PBEsol run on MnFe3Co3Pt (P4mm), -1% biaxial strain in the (001) plane (remark: not the ground state) finished: volume = 11.5 Å³ per atom
r²SCAN+D3(BJ) run on WReS2Se2 (P-6m2, #187) finished: volume = 19.5 Å³ per atom
r²SCAN run on Nb7Ru (I4/mmm, #139) finished: volume = 17.3 Å³ per atom
HSEsol run on SrTaH7 (P2_1/m, #11) finished: calculated smallest direct gap = 2.507 eV
PBEsol run on YZn2Al (P6_3/mmc, #194) finished: lowest optical phonon at the zone centre (negative if imaginary) = 92.65 cm⁻¹
SevenNet-0 (machine-learned potential) run on CoNi2Si3 (P4/mmm) (remark: doubtful: it relaxed to a cell whose proportions differ from the given one's by over 8%) finished: volume = 11.3 Å³ per atom
mBEEF run on Cd8SSe7 (P3m1, #156) finished: calculated band gap = 1.31 eV
PBEsol run on Ni8Zn (I4/mmm, #139), +2% uniaxial strain along [110] finished: volume = 10.7 Å³ per atom
HSE06 run on LaAlGa2O6 (R-3, #148) finished: electron effective mass = 0.42 electron masses
PBEsol run on GdMnRuGe2 (I-4m2, #119), +3% biaxial strain in the (001) plane, other dimensions held finished: mean distance to the nearest neighbour = 2.610 Å, shortest distance from Gd to its first shell of neighbours = 3.195 Å, longest distance from Gd to its first shell of neighbours = 3.355 Å
r²SCAN run on FeP (I4/mmm, #139) finished: volume = 13.7 Å³ per atom; vs expt.: FeP (Pna21): volume = 11.65 Å³/atom (diffraction)
MACE-MPA-0 (machine-learned potential) run on Zn3Bi2 (P-3m1, #164) finished: formation energy = 0.12 eV per atom
r²SCAN run on Sr2ZrTiN4 (P4mm, #99) finished: hole mass (harmonic mean over directions) = 0.571 m_e
HSE06 run on RbZn2I5 (C2, #5) finished: calculated band gap = 4.06 eV
MACE-MPA-0 (machine-learned potential) run on Ta5Nb5Mn2 (Pmm2, #25), Pmm2 order with 52% unlike pairs finished: lowest optical phonon at the zone centre (negative if imaginary) = 52.08 cm⁻¹
BEEF-vdW run on Hg3MgS4 (Amm2), +2.4% shear strain between [001] and [010] finished: energy relative to the unstrained cell = 1.062 meV/atom, shear stress = 0.532 GPa